- Zn5HgTe6 (Pm, monoclinic): HSE06@PBE theoretical energy band gap 1.56 eV
- Sr2AlNbO6 (strontium aluminum niobate) (P4/mmm, tetragonal), (001) plane strained biaxially by -0.8%: optB88-vdW theoretical energy band gap 0.32 eV
- ordered Rb0.5Li0.5Ti2O4 (F-43m, cubic): RPBE theoretical energy band gap 0.00 eV
- antiperovskite MgCCo3, FM spin arrangement: DFT-LDA theoretical energy band gap 0.00 eV
- wurtzite CdTe (P63mc): DFT-LDA theoretical energy band gap 0.67 eV [measured: CdTe (P63mc): band gap = 1.47 eV (film, UV-Vis absorption)]
- Ga2InLuO6 (R3, rhombohedral): r2SCAN meta-GGA theoretical energy band gap 2.68 eV
- CaBr2, sheet: PBE0@PBE theoretical energy band gap 7.28 eV
- hexagonal germanium dioxide, ε_biax = +1.5% in the (11-20) plane, all other strains zero: DFT (PBE) theoretical energy band gap 3.16 eV [measured: unstrained GeO2 (hexagonal, quartz type, P3121): band gap = 6.6 eV]
- Ba2ScNbO6 (P4/mmm): DFT (PBEsol) theoretical energy band gap 0.50 eV
- FeCoNi (I4mm), -2% biaxial strain in the (100) plane: DFT-LDA theoretical energy band gap 0.00 eV
- defect chalcopyrite cadmium gallium selenide, ε_biax = -1.5% in the (001) plane, all other strains zero: DFT (PBE) theoretical energy band gap 1.36 eV [measured: unstrained CdGa2Se4 (I-4): band gap = 2.43 eV]
- HfSi2N4 (Imma), on the lattice of GeSi2N4: PBE0 theoretical energy band gap 2.42 eV
- SnGaFe6 (P4/mmm, tetragonal), at a pressure of 10 GPa: r2SCAN meta-GGA theoretical energy band gap 0.00 eV
- NbHfCaCsO6 (F-43m, cubic): GW (G0W0@PBE) theoretical energy band gap 3.80 eV
- W2S3Se (Cm), at 2 GPa: GFN1-xTB (tight binding) theoretical energy band gap 1.50 eV
- SnSi5Ge6 (P-4m2, tetragonal), shear strain of +3.38% between the [110] and [001] directions: HSE06@PBE theoretical energy band gap 0.70 eV
- PbSnSe2 (R-3m, rhombohedral), (10-10) plane strained biaxially by -3.6%: HSEsol (remark: doubtful: the step to a band edge, which was taken from another method's bands, may not hold here) theoretical energy band gap 0.00 eV
- Rb2NiF6 (rubidium hexafluoronickelate(IV)) (Fm-3m, cubic), (001) plane strained biaxially by +1%: DFT (PBEsol) theoretical energy band gap 1.71 eV
- In2AlAs3 (Pm), -2.4% uniaxial strain along [100]: HSE06@PBE theoretical energy band gap 0.95 eV
- Ni3Pd3GeSi2 (P-6, hexagonal), (0001) plane strained biaxially by -1%: WC theoretical energy band gap 0.00 eV
- Al6Se7 (P2_1/m, monoclinic), ε_biax = +2% in the (100) plane, all other strains zero: HSE06 hybrid DFT (remark: doubtful: the step to a band edge, which was taken from another method's bands, may not hold here) theoretical energy band gap 0.54 eV
- AgIr2Ta (Fm-3m, cubic): RPBE theoretical energy band gap 0.00 eV
- AlGaInN3 (P6_3mc, hexagonal): HSE06 hybrid DFT theoretical energy band gap 2.10 eV
- HgPb3S4 (P3m1, trigonal): SCAN theoretical energy band gap 0.96 eV